Calculated properties

Q: What does B3LYP give for pyrochlore ytterbium dititanate?
A: The calculated band gap is 3.62 eV.

Measurements on Zn3P2 (P42/nmc) find a band gap of 1.5 eV.
Q: What does r²SCAN0 give for α-trizinc diphosphide (on the r2SCAN structure)?
A: The calculated band gap is 2.05 eV.

Task: estimate the HSE06, corrected for spin-orbit coupling result for ytterbium dichloride (YbCl2) [Pbca, orthorhombic].
Answer: calculated band gap 2.77 eV

In experiments on ZnTe (F-43m), the band gap is 2.3 eV (zincblende).
Q: What does SCAN give for zinc telluride (ZnTe) [F-43m, cubic]?
A: The calculated band gap is 1.59 eV.

Experimentally, NaCl (Fm-3m) has a band gap of 8.5 eV (NaCl structure, approximate value).
Q: What does DD-r²SCANH give for rock-salt NaCl [Fm-3m, cubic] (on the r2SCAN structure)?
A: The calculated band gap is 8.90 eV.

Task: estimate the HSE06 result for double perovskite barium magnesium tungstate [Fm-3m, cubic] (on the r2SCAN structure).
Answer: calculated band gap 4.34 eV

Measurements on Ba2InSe5Y (Cmc21) find a band gap of 2.31 eV (powder, diffuse reflectance).
Task: estimate the MS2 result for Ba2InSe5Y [Cmc21, orthorhombic].
Answer: calculated band gap 1.45 eV

Task: estimate the r²SCANh result for cotunnite-type barium dihydride.
Answer: calculated band gap 3.91 eV